DFT results

[CHGNet 0.3.0 (machine-learned potential)] In₂PSb (R3m), -1.5% strain applied along the [0001] axis: total energy per atom referenced to zero strain = 0.188 meV atom⁻¹, uniaxial stress σ (positive in tension) = -0.178 GPa
[DFT (PBEsol)] phosphorus pentasulfide (Fdd2): ΔH_f = -0.07 eV/atom; vs experimental value: P4S10 (P-1): formation enthalpy -309 kJ/mol (298 K)
[GLLB-SC] SbTaCl₈ (Cmmm), pressurized to 2 GPa: electron effective mass m* = 0.64 m_0
[PET-OMAD-S (machine-learned potential)] PbSiGe2 (P3m1): elastic stiffness c44 = 18.05 GPa
[DFT (PBEsol)] cuprite-type silver oxide, (001) biaxial strain, ε = -2.4%: average volume per atom = 17.4 Å³/atom; vs experimental value: unstrained Ag2O (Pn-3m): volume 17.50 Å³/atom (diffraction)
[PET-OMat-S (machine-learned potential)] NaGeN (P6₃mc): average volume per atom = 14.7 Å³/atom
[PET-OMAD-S (machine-learned potential)] ZnGeN2 (P-6m2): Voigt–Reuss–Hill shear modulus = 61.86 GPa, polycrystalline Young's modulus (Hill) = 165.5 GPa, elastic stiffness c11 = 228.2 GPa, elastic stiffness c12 = 166.4 GPa, elastic stiffness c13 = 118.2 GPa, elastic stiffness c33 = 272.1 GPa
[MACE-MPA-0 (machine-learned potential)] YCo₃AlSi (P6̄m2): energy relative to the P63/mmc ordering = -12.42 meV atom⁻¹
[DFT-LDA] ZnZrH₆ (R3̄m) (remark: doubtful): DOS within ~0.2 eV of E_F = 0.101 states/eV per atom
[DFT-LDA] CoPd (P6₃/mmc): DOS within ~0.2 eV of E_F = 1.006 states/eV per atom, Fermi velocity averaged over the Fermi surface = 3.326 10⁵ m/s, spin polarisation of the electronic states near the Fermi level = -72.40 %, maximum site-projected spin moment = 1.844 μB; vs experimental value: CoPd (phase not stated): ordered moment 1.97 μB (for Co, neutron diffraction)
[DFT (PBEsol)] zinc sulfide (P6₃mc), (0001) biaxial strain, ε = +1.6%: lattice constant a = 3.847 angstrom, cell parameter along the c axis = 42.86 angstrom, crystal density = 4.124 g cm⁻³, average nearest-neighbour interatomic distance = 2.324 angstrom, minimum first-shell distance around S = 2.323 angstrom, longest S–X distance (X = first-shell neighbor) = 2.342 angstrom; vs experimental value: unstrained ZnS (phase not stated): density 4.079 g/cm³ (300 K)
[PET-MAD-S 1.6 (machine-learned potential)] AgCuIn₂Se₂S₂ (P4̄), (100) biaxial strain, ε = +1.6%: average volume per atom = 24.7 Å³/atom
[DFT (PBE)] PtIr₂NiSi₄ (Pm): crystal density = 10.89 g cm⁻³, average nearest-neighbour interatomic distance = 2.397 angstrom, lattice constant a = 5.368 angstrom, cell length b = 3.525 angstrom, cell parameter along the c axis = 6.047 angstrom, interaxial angle β in the conventional cell = 90.43 °
[PET-OMAD-S (machine-learned potential)] Sn₄ZnTe₅ (I4/mmm) (remark: without LO-TO splitting): maximum zone-center phonon frequency (no LO-TO splitting) = 134 cm⁻¹
[DFT (PBE)] Al4PAs3 (Pmm2), +2.25% biaxial strain in the (001) plane: electron effective mass m* = 0.34 m_0
[DFT-LDA] CuAu-I-type Ga₂AsSb, (001) biaxial strain, ε = +2.4%: average volume per atom = 25.5 Å³/atom
[HSE06 hybrid DFT] Ba2TiSnO6 (P4/mmm), +3% uniaxial strain along [100]: calculated direct band gap = 4.209 eV
[WC] HfSnGeSi₃N₈ (Pm), pressurized to 3 GPa: electron effective mass m* = 0.40 m_0
[DFT (PBE)] Ca₄Fe₂NiC₅ (C2/m): ΔH_f = -0.04 eV/atom
[DFT (PBE)] Ta2MoC3 (I4/mmm), -1% uniaxial strain along [100]: average volume per atom = 10.9 Å³/atom
[PBE+D3(BJ)] Hg₃S₂Te (C2), C2 ordering, 13% unlike pairs (remark: doubtful): ΔH_f = -0.15 eV/atom
[DFT (PBE)] CoIr₂Si₆ (P3̄m1), +2% strain applied along the [11̄00] axis: DOS within ~0.2 eV of E_F = 0.338 states/eV per atom, total energy per atom referenced to zero strain = 2.246 meV atom⁻¹, uniaxial stress σ (positive in tension) = 2.230 GPa
[DFT (PBE)] NbNi₁₂In₃ (P4/mmm): ΔH_f = -0.13 eV/atom
[DFT-LDA] GeSiCSn (Pmn21), -1.5% uniaxial strain along [100]: DOS within ~0.2 eV of E_F = 0.291 states/eV per atom
[DFT (PBE)] InScO₃ (R3c): hole effective mass (harmonic mean over directions) = 1.798 m_0, Voigt–Reuss–Hill shear modulus = 68.12 GPa, polycrystalline Young's modulus (Hill) = 179.2 GPa, elastic stiffness c11 = 274.7 GPa, elastic stiffness c12 = 138.2 GPa
[PW91] YAlSe₃ (Imma) (remark: doubtful: it includes the strain energy of another functional's geometry): ΔH_f = -1.22 eV/atom
[PET-OMAD-S+D3(BJ) (machine-learned potential)] InSbSe₃ (R3m), constrained to the BiSbSe₃ lattice: lowest optical phonon frequency at Γ (imaginary shown as negative) = 45.65 cm⁻¹
[revPBE] dibarium nitride (R3̄m), pressurized to 1 GPa: DOS within ~0.2 eV of E_F = 0.624 states/eV per atom, Fermi velocity averaged over the Fermi surface = 2.788 10⁵ m/s
[DFT (PBE)] TaVO₄ (I4₁md): magnetic moment per atom = 0.33 μ_B/atom
[DFT (PBE)] BaCaHf₂O₆ (P4/mmm): bulk modulus B_0 = 162 GPa
[DFT (PBEsol)] TiNbRh4Al2 (Pmm2): crystal density = 8.712 g cm⁻³, average nearest-neighbour interatomic distance = 2.582 angstrom, lattice constant a = 3.854 angstrom, cell length b = 3.978 angstrom, cell parameter along the c axis = 7.538 angstrom, average nearest-neighbor distance at the 12-coordinate Rh site = 2.732 angstrom
[PET-MAD-S 1.6+D3(BJ) (machine-learned potential)] Mo₂Se₃Te (P3m1): average volume per atom = 21.8 Å³/atom